Calculated properties

1T-stannic selenide, ultrathin sheet, 2 monolayers
functional: LDA
calculated energy gap: 0.52 eV
measured: bulk SnSe2 (P-3m1): band gap = 1.02 eV

rhombohedral Al1 As1 In1 P1 in R3m, No. 160
functional: GLLB-SC
calculated energy gap: 2.41 eV

tetragonal Ba3 O12 Pb1 Ti4 in I4mm, No. 107
functional: PBE
calculated energy gap: 1.98 eV

orthorhombic GeS in Pnma, sheet, 1 layer
functional: PBE0@PBE
calculated energy gap: 3.08 eV
measured: GeS (Pnma): band gap = 1.6 eV (nanostructure, 60 layers, absorption edge)